Crystal  Space group  Case  Functional  Remark  Volume [Å³/atom]  experimental value
Sn$_{5}$Ge$_{3}$Si$_{4}$  No. 156  -  GGA-PBEsol  -  26.2  -
MnTiAs  No. 189  spins up-up-down  AM05  -  13.4  -
CoZnNaH$_{6}$  No. 149  -  r²SCAN  -  9.1  -
Nb$_{2}$SbO$_{7}$F  No. 65  +1.5% biaxial strain in the (001) plane  GGA-PBEsol  -  12.3  -
InPd$_{2}$Zr  No. 225  -  rMS-RPBEl  -  17.8  -
Bi8Te3  R-3m  at 6 GPa  r²SCAN  -  31.7  -
Al$_{2}$NP  No. 160  at 8 GPa  SCAN  -  14.1  -
beta′-MoO$_{3}$  No. 14  at 3 GPa  r²SCAN  -  12.4  MoO3 (P21/c) at ambient pressure: volume = 13.34 Å³/atom (diffraction)
SnSr$_{2}$Ba$_{2}$GeS$_{8}$  No. 6  -  GGA-PBEsol  -  26.7  -
W2Mo2Ni  P1  +1.5% biaxial strain in the (001) plane  PET-OMat-S (machine-learned potential)  -  15.3  -
SnPb$_{5}$S$_{5}$Te  No. 156  -1.5% biaxial strain in the (0001) plane  rev-vdW-DF2  -  27.7  -
Al$_{4}$Ga$_{2}$P$_{3}$As$_{3}$  No. 6  -  GFN1-xTB (tight binding)  -  21.9  -
Ag$_{2}$Cu$_{3}$Pt$_{4}$  No. 44  -  PET-OMat-S (machine-learned potential)  -  14.9  -
NiCo  No. 62  -  HSEsol  doubtful: it relaxed to a cell whose proportions differ from the given one's by over 8%  10.8  -
Si5Ge4Sn  Imm2  -  HSE06  -  22.4  -
Ca2Pd2Zn  Immm  -  r²SCAN+D3(BJ)  -  20.7  -
B2 RuTi  No. 221  -  vdW-DF3-opt2  -  14.3  volume = 14.42 Å³/atom (diffraction)
Pd$_{2}$C  No. 140  -  PET-MAD-S 1.6 (machine-learned potential)  -  11.9  -
GaAgSe$_{2}$  No. 84  -  r²SCAN  -  31.2  GaAgSe2 (I-42d): volume = 24.42 Å³/atom (diffraction)
TaRu8  I4/mmm  +1% uniaxial strain along [001]  GGA-PBEsol  -  13.9  -
Ga$_{2}$Ti$_{2}$Fe  No. 127  -  GAM  doubtful  15.6  -
C$_{5}$H$_{10}$N$_{2}$O$_{7}$P$_{2}$  No. 2  at 4 GPa  r²SCAN+D3(BJ)  -  7.9  C5H10N2O7P2 (P-1) at ambient pressure: volume = 9.14 Å³/atom (298 K, diffraction)
Ni$_{9}$Co$_{2}$As  No. 123  -  GGA-PBEsol  -  10.6  -
PdPt$_{5}$S$_{12}$  No. 12  -  rev-vdW-DF2  -  19.1  -
ZnAl2SnO6  R3  R3 order with 46% unlike pairs  SevenNet-l3i5 (machine-learned potential)  -  10.2  -
Ag$_{2}$MgSiSSe$_{3}$  No. 8  -  PET-OMat-S (machine-learned potential)  -  24.8  -
InZn$_{4}$Cu$_{5}$  No. 123  -0.8% uniaxial strain along [110]  GGA-PBEsol  -  13.1  -
La2PdZnP2O2  P-4m2  -  GGA-PBEsol  -  17.2  -
Al$_{5}$CuRh$_{4}$  No. 123  +2.4% biaxial strain in the (001) plane  PET-OMat-S (machine-learned potential)  -  13.7  -
Ba4Ta2O9  P63/m  +2.4% uniaxial strain along [1-100]  SevenNet-l3i5 (machine-learned potential)  -  18.5  unstrained Ba4Ta2O9 (P63/m): volume = 17.83 Å³/atom (diffraction)
AlGa$_{2}$Sb$_{2}$As  No. 20  -  r²SCAN  -  26.8  -
Rh6Pt  C2/m  -  r²SCAN  -  13.9  -